DFT results

Crystal; Space group; Case; Functional; Remark; ΔHf [eV per atom]; observed
trigonal MgO2Zn; #156; P3m1 order with 17% unlike pairs; DFT-PBEsol; -; -2.1; -
In5PBiSb3; R3m; -; DFT-PBEsol; -; 0.0; -
rhombohedral Bi8Te9; #166; -; PBE+D3(BJ); -; -0.2; formation enthalpy = -286.9 kJ/mol (powder, 298 K, EMF of concentration cells)
orthorhombic CdPbSSe; #25; -; DFT-r2SCAN; -; -0.6; -
triclinic GeN4OSeSi3; #1; P1 order with 38% unlike pairs; DFT-r2SCAN; doubtful: it includes the strain energy of another functional's geometry; -1.1; -
rhombohedral CoFe4NiPd2; #160; -; DFT-r2SCAN; doubtful: it includes the strain energy of another functional's geometry; 0.0; -
Pd3Pt3GeSi2; P-6; -; r²SCAN+rVV10; doubtful: it includes the strain energy of another functional's geometry; -0.7; -
trigonal zinc tin nitride; #156; -; DFT-r2SCAN; doubtful: it includes the strain energy of another functional's geometry; 0.0; -